[r²SCAN] lanthanum manganite (space group C2/m) (remark: not the ground state): enthalpy of formation = -3.0 eV atom⁻¹ [experiment: LaMnO3 (Pnma): formation enthalpy -1425 kJ/mol, or -2.954 eV/atom (298.15 K, experimental standard enthalpy)]
[LDA] SnS (space group Pmn21) (remark: doubtful: it includes the strain energy of another functional's geometry): enthalpy of formation = -0.5 eV atom⁻¹ [experiment: SnS (Pnma): formation enthalpy -100 kJ/mol (298 K)]
[PET-OMat-S (machine-learned potential)] LaMg2Y (space group Fm-3m): enthalpy of formation = -0.1 eV atom⁻¹
[optB86b-vdW] RuCo2Pt5Ni2 (space group P2/m) (remark: doubtful: it includes the strain energy of another functional's geometry): enthalpy of formation = 0.0 eV atom⁻¹
[LAK] WFeCo4Al2 (space group R-3m) (remark: doubtful: it includes the strain energy of another functional's geometry): enthalpy of formation = -0.2 eV atom⁻¹
[rev-vdW-DF2] ordered In0.5Ga0.5Se (space group P3m1): enthalpy of formation = -0.5 eV atom⁻¹
[HSE06] MoTi4GeSi2 (space group Cmcm) (remark: doubtful: it includes the strain energy of another functional's geometry): enthalpy of formation = -0.5 eV atom⁻¹
[BEEF-vdW] GaCo3Ti2 (space group R-3m): enthalpy of formation = -0.3 eV atom⁻¹
[r²SCAN] BaSiCl6 (space group Fm-3m): enthalpy of formation = -1.7 eV atom⁻¹
[BEEF-vdW] AlPtMn (space group P63/mmc): enthalpy of formation = -0.6 eV atom⁻¹
[HSE06+D3(BJ)] C6H4BCl3N2Te (space group C2/m): enthalpy of formation = -0.2 eV atom⁻¹
[LDA] Co4FeZr (space group F-43m) (remark: doubtful: it includes the strain energy of another functional's geometry): enthalpy of formation = -0.2 eV atom⁻¹